According to PBEsol, As substituting for P ($\mathrm{As_{P}}$) in TiWCP (#160) (on 1 of 7 sublattice sites) has a mean density of states in a window of roughly ±0.4 eV centred on E$_{F}$ of 0.496 states/eV per atom.
At the PBE+D3(BJ) level, a sheet of SnPtS2Se2 (Pm) (1 layer) (remark: doubtful) shows an electron affinity of 5.0 eV.
According to HSE06, a (110)-oriented surface of c-BAs (t$_{film}$ = 20.4 Å) has a calculated direct band gap of 2.284 eV. Experiment gives bulk BAs (zinc blende, F-43m) a smallest direct gap of 4.12 eV (300 K, spectroscopic ellipsometry).
At the LDA level, FeB-type TiSi (#62) shows a mean density of states in a window of roughly ±0.2 eV centred on E$_{F}$ of 0.315 states/eV per atom.
According to r2SCAN, YNb$_{2}$V$_{4}$Sn$_{6}$ (#21) has a cell volume per atom of 19 A^3/atom.
According to PBE, SnGe2SeTe2 (Cm) has a minimum nearest-neighbour distance of 2.748 Å.
At the LDA level, the (100) surface of Ni2GeSi (Pmn21) (8.4 Å film) shows a vacuum work function of 4.7 eV.
At the CHGNet 0.3.0 (machine-learned potential) level, the (10-10) surface of hexagonal FeSe (P63/mmc) (13.3 Å film) shows a surface energy of 0.3 J/m^2.
At the PBE+D3(BJ) level, the (001) surface of Sr2CuO4 (I4/mmm) (18.6 Å film) (remark: doubtful) shows a mean density of states in a window of roughly ±0.2 eV centred on E$_{F}$ of 0.411 states/eV per atom.
According to rVV10, WMoSTe3 (P3m1) has a unit-cell parameter a of 3.493 Å and a c-axis lattice parameter of 13.82 Å.
At the PBEsol level, a (100)-oriented surface of AuIn$_{4}$ (#12) (t$_{film}$ = 6.0 Å) shows a vacuum work function of 4.0 eV.
At the PET-OMat-S (machine-learned potential) level, the (11-20) surface of ZrNbN2 (P-6m2) (7.7 Å film) shows a surface energy of 2.1 J/m^2.
According to revPBE, a neutral Mg-on-Zn antisite defect ($\mathrm{Mg_{Zn}}$) in ordered Mg$_{0.5}$Zn$_{0.5}$SiN$_{2}$ (#4) (32-atom cell, chemical potentials of the pure elements) (remark: doubtful: it includes the strain energy of another functional's geometry) has a formation energy E$_{f}$ of -1.5 eV.
According to PBEsol, a (11$\bar{2}$0)-oriented surface of Zn$_{3}$S$_{2}$Se (#156) (t$_{film}$ = 5.8 Å) has an ionization potential of 5.9 eV.
At the PBE level, a (10$\bar{1}$0)-oriented surface of NiAs-type RhBi (#194) (t$_{film}$ = 14.5 Å) shows a mean nearest-neighbor separation of 2.749 Å, a separation of the film's two opposite outermost atomic planes of 13.03 Å and a minimum nearest-neighbour distance of 2.699 Å.
At the PBEsol level, neutral interstitial Bi ($\mathrm{Bi_{i}}$) in Ag$_{3}$In$_{2}$BiO$_{6}$ (#12) (36-atom cell, chemical potentials of the pure elements) shows a formation energy E$_{f}$ of 2.2 eV.
According to PBEsol, corundum-type Ga$_{2}$O$_{3}$ has a cell volume per atom of 10 A^3/atom. Experimentally, Ga2O3 (C2/m) has a volume of 10.44 Å³/atom (273 K, diffraction).
At the PBEsol level, TiNb$_{2}$Mo$_{4}$ (#8) shows a unit-cell parameter a of 4.513 Å, a unit-cell parameter b of 3.163 Å and a c-axis lattice parameter of 15.82 Å.
At the LDA level, a (010)-oriented surface of monoclinic ZrO$_{2}$ (t$_{film}$ = 7.8 Å) shows an electron affinity of 1.8 eV. Experimentally, ZrO2 (phase not stated) has an electron affinity of 2.07 eV.
According to PBE, a (110)-oriented surface of InN (#216) (t$_{film}$ = 8.9 Å) has a surface energy of 1.3 J/m^2.
According to PBE, a (11$\bar{2}$0)-oriented surface of BaCuP (#194) (t$_{film}$ = 8.5 Å) has a surface energy of 0.6 J/m^2.
At the PBE level, a (100)-oriented surface of BaNi$_{2}$P$_{2}$ (#139) (t$_{film}$ = 4.0 Å) shows a vacuum work function of 4.5 eV.
At the PBEsol level, zinc-blende GaN (#216) shows a cell volume per atom of 11 A^3/atom. As measured, GaN (P63mc) has a volume of 11.52 Å³/atom (diffraction).
At the r2SCAN level, B substituting for Si in SnSiGe2 (P-4m2) (12.5% B) shows a unit-cell parameter a of 4.065 Å, a c-axis lattice parameter of 5.843 Å, a mean distance between the dopant and its 4 nearest neighbours of 2.163 Å and a per-atom volume change ΔV/V$_{0}$ of -2.550 %.